Computed values

Compound & Space group & Theory & Result & experiment \\
\hline
cubic HgAl$_2$O$_4$ & Fd$\bar{3}$m & r2SCAN+rVV10 & mass density 7.04 g cm⁻³; signed distance to the hull of all other phases (positive above) 102 meV/atom; energy of cohesion 5.24 eV/atom & - \\
SrPtP & I41md & r²SCAN & mass density 8.11 g cm⁻³; energy of cohesion 4.85 eV/atom; DOS at the Fermi level 0.375 per eV per atom & - \\
monoclinic FeAsS (iron sulfarsenide) & P2$_1$ & r²SCAN & magnetic moment per atom 0.0 μB per atom & - \\
triclinic ordered K$_{0.5}$Na$_{0.5}$AlSiO$_4$ & P1 & HSE06, on the structure from r2SCAN & optical dielectric constant ε$_∞$ calculated with HSE06 2.32 & - \\
MgPtSn & P42/mmc & r²SCAN & spectral width of the hyperbolic region 0.00 eV; C*$_{ab}$ 17; L* colour parameter 82; color coordinate a* 5; CIELAB b* 17; smallest principal value of ħω_p 4.97 eV & - \\
triclinic Ga$_2$Si$_2$O$_7$ & P$\bar{1}$ & r²SCAN & clamped-ion dielectric permittivity ε(∞) 3.02; min ω$_{opt}$(Γ) 139 cm-1; top of the phonon spectrum at Γ with the LO–TO correction applied 1233 cm-1 & - \\
hexagonal K$_3$BaBiTe & P$\bar{6}$m2 & r2SCAN+rVV10 & E$_{form}$ -1.0 eV/atom & - \\
Fe2GeO4 & Fd-3m & r2SCAN+U & cell volume per atom 11 Å³/atom & volume = 10.63 Å³/atom (diffraction) \\